DFT results

PET-OMAD-S (machine-learned potential) run on gamma-TiAl, -0.8% [110] uniaxial strain finished: cell volume per atom = 15.7 Å^3/atom
PBE+D3(BJ) run on 2H-SnS2 (P-3m1), +1.6% biaxial strain in the (0001) plane finished: c33 = 27.82 GPa, c44 = 12.36 GPa, strain energy = 4.762 meV atom⁻¹, average in-plane stress (tensile positive) = 2.225 GPa, Poisson's ratio νH in the Hill approximation = 0.224; vs observed: unstrained SnS2 (2H (also labelled 1T), trigonal berndtite, P-3m1): C33 = 39 GPa (single crystal, 295 K, rho*v_L^2 from time-domain Brillouin scattering velocity)